Calculated properties

We ran DFT-PBE on Ni2MnFe [P4/mmm] and found that its unit-cell parameter a is 2.626 Å, its cell length c is 6.867 Å, its calculated density is 8.000 g/cm^3, its ⟨dNN⟩ is 2.519 Å and its minimum interatomic distance is 2.508 Å.
We ran DFT-PBEsol on a P substitutional on C (next to 3 Hf and 3 W) in Hf3WAl2C2 [P3m1] (site fraction 1/8) and found that its unit-cell parameter a is 3.219 Å, its cell length c is 14.04 Å, its mean dopant–neighbour distance over the 6 closest atoms is 2.384 Å and its change in cell volume per atom is 2.864 %.
When CuFeSe2 [P4/nmm] is calculated with rev-vdW-DF2, the unit-cell parameter a is 3.644 Å and the cell length c is 11.23 Å.
When B substituting for C in Zr2CN [R-3m] (14.3% B) is calculated with DFT-PBEsol, the unit-cell parameter a is 3.272 Å, the cell length c is 16.04 Å, the mean dopant–neighbour distance over the 6 closest atoms is 2.337 Å and the change in cell volume per atom is 0.816 %.
When Si substituting for Al (site 3 of 3) in GaAl3As4 [P2/m] (1 in 12) is calculated with DFT-PBE, the unit-cell parameter a is 6.085 Å, the unit-cell parameter b is 3.805 Å, the cell length c is 6.548 Å, the mean dopant–neighbour distance over the 6 closest atoms is 2.611 Å and the change in cell volume per atom is -0.105 %.
We ran DFT-PBEsol on a Sb substitutional on Si (next to 3 Si and 1 Sn) in ordered Sn0.25Si0.75 [R3m] (site fraction 1/21) and found that its unit-cell parameter a is 4.071 Å, its cell length c is 19.89 Å, its mean dopant–neighbour distance over the 4 closest atoms is 2.708 Å and its change in cell volume per atom is 1.905 %.
As measured, MoN (hexagonal) has a density of 9.2 g/cm³ (298 K). We ran DFT-PBE on MoN [P63/mmc] and found that its unit-cell parameter a is 2.859 Å, its cell length c is 11.40 Å, its calculated density is 9.049 g/cm^3, its ⟨dNN⟩ is 2.165 Å and its minimum interatomic distance is 2.149 Å.
We ran DFT-PBE on a W substitutional on Nb (site 1 of 2) in ordered Na0.5Li0.5NbO3 [R3] (site fraction 1/8) and found that its unit-cell parameter a is 5.402 Å, its cell length c is 13.88 Å, its mean dopant–neighbour distance over the 3 closest atoms is 1.914 Å and its change in cell volume per atom is -0.543 %.
We ran PBE+D3(BJ) on SnPtS2Se2 [Pm] and found that its unit-cell parameter a is 5.339 Å, its unit-cell parameter b is 3.725 Å, its cell length c is 6.408 Å, its calculated density is 6.983 g/cm^3, its ⟨dNN⟩ is 2.483 Å and its angle between the a and c axes of the conventional cell is 90.85 deg.
When a Hf substitutional on Ti in TiO2 [P3121] (site fraction 1/9) is calculated with DFT-PBEsol, the unit-cell parameter a is 5.766 Å, the cell length c is 6.320 Å, the mean dopant–neighbour distance over the 4 closest atoms is 1.934 Å and the change in cell volume per atom is 2.165 %.
In the lab, BaCdSbF (P4/nmm) shows a = 4.579 Å (single crystal, 200 K, single-crystal diffraction). When BaCdSbF [P4/nmm] is calculated with DFT-PBE, the unit-cell parameter a is 4.637 Å, the cell length c is 9.903 Å, the calculated density is 6.092 g/cm^3, the ⟨dNN⟩ is 2.834 Å and the minimum interatomic distance is 2.705 Å.
Measurements on Si (P63/mmc) find a = 3.8, c = 6.28 Å (δ, hP4, metastable, decompressed from β-Si). Measurements on Si (diamond type, Fd-3m) find a density of 2.33 g/cm³. We ran DFT-PBE on lonsdaleite Si and found that its unit-cell parameter a is 3.856 Å, its cell length c is 6.371 Å, its calculated density is 2.275 g/cm^3, its ⟨dNN⟩ is 2.366 Å and its mean nearest-neighbour (NN) distance of silicon for a coordination number of 4 is 2.370 Å.
Experimentally, SrSi2 (I41/amd) has a = 4.429, c = 13.842 Å (diffraction) and a density of 3.51 g/cm³ (α-ThSi2 type, high-pressure high-temperature synthesised form, X-ray diffraction). When SrSi2 [I41/amd] is calculated with DFT (LDA), the unit-cell parameter a is 4.348 Å, the cell length c is 13.66 Å, the calculated density is 3.698 g/cm^3, the ⟨dNN⟩ is 2.583 Å and the minimum interatomic distance is 2.306 Å.
We ran DFT-PBE on a Pd substitutional on Ni in PtNiSi2 [Pmn21] (site fraction 1/8) and found that its unit-cell parameter a is 3.530 Å, its unit-cell parameter b is 5.425 Å, its cell length c is 5.871 Å, its mean dopant–neighbour distance over the 10 closest atoms is 2.667 Å and its change in cell volume per atom is 1.231 %.
When InGaAlSb3 [Imm2] is calculated with DFT-PBEsol, the unit-cell parameter a is 4.438 Å, the unit-cell parameter b is 4.445 Å and the cell length c is 18.71 Å.
When ordered Sc0.8In0.2N [C2/m] is calculated with DFT-PBE, the unit-cell parameter a is 10.65 Å, the unit-cell parameter b is 3.225 Å and the cell length c is 7.871 Å.
When a C substitutional on N (6-fold site) in LaTaN2O [Fmmm] (x_C = 6.25%) is calculated with DFT (r2SCAN), the unit-cell parameter a is 7.926 Å, the unit-cell parameter b is 8.021 Å, the cell length c is 8.318 Å, the mean dopant–neighbour distance over the 2 closest atoms is 2.114 Å and the change in cell volume per atom is 0.549 %.
We ran DFT-PBE on an As substitutional on Si in TiTaSi2 [Immm] (1 in every 16, with +1% equibiaxial strain parallel to (010) in the ordered crystal's frame) and found that its unit-cell parameter a is 3.607 Å, its unit-cell parameter b is 4.551 Å, its cell length c is 7.595 Å, its mean dopant–neighbour distance over the 12 closest atoms is 2.900 Å and its change in cell volume per atom is 1.061 %.
When a Zr substitutional on Sn in cubic BaSnO3 [Pm-3m] (site fraction 1/8) is calculated with DFT-PBE, the unit-cell parameter a is 4.184 Å, the mean dopant–neighbour distance over the 6 closest atoms is 2.103 Å and the change in cell volume per atom is 0.402 %.
When SrPtSb3 [Fmm2] is calculated with DFT-PBE, the unit-cell parameter a is 7.536 Å, the unit-cell parameter b is 7.542 Å, the cell length c is 9.776 Å, the calculated density is 7.746 g/cm^3, the ⟨dNN⟩ is 2.852 Å and the mean nearest-neighbour (NN) distance of strontium for a coordination number of 18 is 3.783 Å.
When an Al substitutional on Cd (site 2 of 2) in ordered Mg0.25Cd0.5Zn0.25Se [P1] (site fraction 1/8) is calculated with DFT-PBEsol, the unit-cell parameter a is 4.203 Å, the unit-cell parameter b is 7.283 Å, the cell length c is 7.243 Å, the mean dopant–neighbour distance over the 4 closest atoms is 2.423 Å and the change in cell volume per atom is -0.351 %.
We ran DFT-PBEsol on AuIn [P4/mmm] and found that its unit-cell parameter a is 3.691 Å, its cell length c is 2.922 Å, its calculated density is 13.01 g/cm^3, its ⟨dNN⟩ is 2.922 Å and its minimum interatomic distance is 2.922 Å.
Experiment gives RbZn4As3 (P4/mmm) a = 4.171, c = 10.355 Å (200 K, diffraction). When RbZn4As3 [P4/mmm] is calculated with DFT (r2SCAN), the unit-cell parameter a is 4.149 Å and the cell length c is 10.41 Å.
We ran DFT-PBE on Ti2MnCo [P4/mmm] and found that its unit-cell parameter a is 2.976 Å, its cell length c is 5.920 Å, its calculated density is 6.638 g/cm^3, its ⟨dNN⟩ is 2.563 Å and its minimum interatomic distance is 2.553 Å.
When P substituting for S in Hf2N2S [P63/mmc] (1 in 6) is calculated with DFT-PBEsol, the unit-cell parameter a is 3.555 Å, the cell length c is 12.67 Å, the mean dopant–neighbour distance over the 12 closest atoms is 2.930 Å and the change in cell volume per atom is 0.198 %.
We ran DFT-PBEsol on AlGa3N4 [Cm] and found that its unit-cell parameter a is 11.65 Å, its unit-cell parameter b is 3.164 Å, its cell length c is 5.477 Å, its calculated density is 5.445 g/cm^3, its ⟨dNN⟩ is 1.920 Å and its mean nearest-neighbour (NN) distance of aluminum for a coordination number of 4 is 1.903 Å.
We ran DFT-PBEsol on Na2ZnS2 [Ibam] and found that its unit-cell parameter a is 6.355 Å, its unit-cell parameter b is 11.12 Å, its cell length c is 5.837 Å, its calculated density is 2.827 g/cm^3, its ⟨dNN⟩ is 2.514 Å and its mean nearest-neighbour (NN) distance of zinc for a coordination number of 4 is 2.348 Å.
Experiment gives YCu (Pm-3m) a = 3.476 Å. When YCu [Pm-3m] is calculated with DFT-PBE, the unit-cell parameter a is 3.481 Å, the calculated density is 6.002 g/cm^3, the ⟨dNN⟩ is 3.015 Å and the minimum interatomic distance is 3.015 Å.
We ran DFT-PBEsol on Na4SnO3 [P1] and found that its unit-cell parameter a is 5.807 Å, its unit-cell parameter b is 5.875 Å and its cell length c is 8.806 Å.
We ran DFT (r2SCAN) on Cl substituting for O (3-fold site) in LaTi2BiO6 [R32] (1 in 18) and found that its unit-cell parameter a is 5.807 Å, its cell length c is 13.52 Å, its mean dopant–neighbour distance over the 2 closest atoms is 2.526 Å and its change in cell volume per atom is 5.620 %.
When Bi2InSbTe6 [Cm] is calculated with PBE+D3(BJ), the unit-cell parameter a is 20.11 Å, the unit-cell parameter b is 4.337 Å, the cell length c is 7.480 Å, the calculated density is 7.289 g/cm^3, the ⟨dNN⟩ is 3.014 Å and the angle between the a and c axes of the conventional cell is 97.31 deg.
When CsSi [Cmcm] is calculated with DFT-PBEsol, the unit-cell parameter a is 5.586 Å, the unit-cell parameter b is 13.37 Å, the cell length c is 3.897 Å, the calculated density is 3.674 g/cm^3, the ⟨dNN⟩ is 3.010 Å and the minimum interatomic distance is 2.346 Å.